Computed values

| formula | symmetry | case | method | remark | result | measured |
|---|---|---|---|---|---|---|
| PbCuDy | P6<sub>3</sub>mc | - | r²SCAN | another defect is cheaper | formation energy E<sub>f</sub> of the most favorable swap defect between two different elements 1.98 eV | - |
| calcite-type InBO3 | R-3c | (10-14) surface | HSE06, as a correction to r2SCAN+rVV10 | - | ionisation potential at the HSE06 level 8.45 eV; HSE06 electron affinity 3.66 eV | - |
| CaAsP<sub>2</sub> | P-1 | - | derived from HSE06, and from the study of doping limits (r2SCAN, against HSE06's band edges) | - | Fermi energy range ΔE<sub>F</sub> between the two doping limits 1.89 eV | - |
| IrFe<sub>3</sub>Nb<sub>2</sub> | P6<sub>3</sub>/mmc | - | r²SCAN | - | maximum on-site magnetic moment 2.71 μB; magnetisation μ<sub>0M</sub> 0.00 T; absolute spin polarisation at the Fermi level 0.00 %; ferromagnetic stabilization energy relative to the lowest competing magnetic order -64 meV per magnetic atom | - |
| Ir<sub>7</sub>La | Fm-3m | - | r²SCAN | - | shear modulus G 157 GPa; tensile modulus 397 GPa | - |
| half-Heusler SnAuMn | - | double counting: fixed, kelvin: 600 | r2SCAN+DMFT at 600 K with a fixed double counting | - | magnetic-ion share of the DMFT DOS at the gap edge where that share is smaller (0 if gapless or if a wide band sets the gap) 0.00 % | - |
| W15MoRh48 | Fmm2 | - | r²SCAN | - | V/N 14 A^3/atom | - |
| Hg3ZnS4 | P-43m | (100) surface | r²SCAN | - | γ<sub>surf</sub> 0.2 J/m^2 | - |
| Sb<sub>2</sub>O<sub>3</sub> (antimony trioxide) | Fd-3m | - | r²SCAN | - | density 5.37 g/cm3; energy above the lowest-energy combination of other phases -57 meV/atom; atomization energy per atom 4.13 eV/atom | density 5.583 g/cm³ (senarmontite, X-ray); Sb2O3 (phase not stated): cohesive energy 4.14 eV per atom (heats of formation) |
| CdLi<sub>4</sub>O<sub>3</sub> | R-3m | - | r²SCAN | - | magnetic moment 0.0 μB per atom | - |
| Cd2P2Se6 | R-3 | - | G₀W₀@r2SCAN | - | computed E<sub>g</sub>^G₀W₀ 2.39 eV | band gap 2.28 eV (rhombohedral) |
| FeTi<sub>2</sub>O<sub>5</sub> (iron dititanate) | Cmcm | - | r2SCAN+U | - | OH* binding free energy ΔG_OH 0.11 eV; overpotential for the oxygen evolution reaction (OER) 0.78 V; reaction Gibbs energy ΔG of the OH-to-O step 1.38 eV; absolute deviation of ΔG_O − ΔG_OH from 1.6 eV 0.22 eV | - |
| CoSn<sub>2</sub> (cobalt distannide) | I4/mcm | - | r²SCAN | - | ΔE<sub>f</sub> 0.1 eV/atom | - |
| (01-18) Sc<sub>4</sub>SbS<sub>3</sub> surface | R-3m | - | r2SCAN+rVV10 | - | electron work function 3.1 eV | - |
| Ba16Co15MnO48 | P-1 | - | r2SCAN+U | - | computed VBM–CBM gap 1.6 eV | - |
| anti-Ruddlesden–Popper Ca4As2O | I4/mmm | - | r²SCAN | - | V/N 23 A^3/atom | - |
| Gd<sub>5</sub>N | C2/m | - | r2SCAN+rVV10 | - | average surface energy of the equilibrium crystal shape 1.059 J/m^2; Wulff area fraction of the main facet family 26 %; flatness of the Wulff polyhedron 1.06; Wulff shape elongation 1.09; sphericity of the equilibrium crystal shape 0.93; energy of formation for a particle 5 nanometres in size -0.328 eV/atom | - |
| AlNa<sub>3</sub>K<sub>6</sub>Sb<sub>4</sub> | P6<sub>3</sub>/mmc | - | r2SCAN+rVV10 | - | V/N 33 A^3/atom | volume 33.66 Å³/atom (diffraction) |
| (102) AlHg<sub>2</sub>CuSe<sub>4</sub> surface | I-4 | - | r2SCAN+rVV10 | - | γ<sub>surf</sub> 0.5 J/m^2 | - |
| Mo<sub>2</sub>NbO<sub>6</sub> | P4<sub>2</sub>/mnm | - | r²SCAN | - | B<sub>0</sub> 225 GPa | - |
| Li2MnN2 | Ibam | - | r²SCAN | - | V/N 10 A^3/atom | - |
| In<sub>4</sub>As<sub>3</sub>P | Pmm2 | Cd-on-In substitution | a hydrogen-like model (on r2SCAN+rVV10's band mass) | a hydrogen-like estimate | acceptor level above the VBM 0.02 eV; deepest defect level measured from the nearest band edge 0.02 eV | - |
| AlZn<sub>2</sub>O<sub>2</sub>N | P6<sub>3</sub>mc | - | HSE06 | - | magnetic moment 0.0 μB per atom | - |
| PtYP | P-6m2 | - | r²SCAN | - | ΔE<sub>f</sub> -1.5 eV/atom | - |